First-principles data

Rh6ScSi4 [P-6m2] by r2SCAN meta-GGA → total magnetic moment per atom 0.00 μB/atom
FeGaO3 [Cm] by r2SCAN meta-GGA → total magnetic moment per atom 0.00 μB/atom [experiment: FeGaO3 (orthorhombic Pc2_1n, Pna21): saturation moment per atom 0.09 μB (ceramic, 5 K, vibrating sample magnetometry)]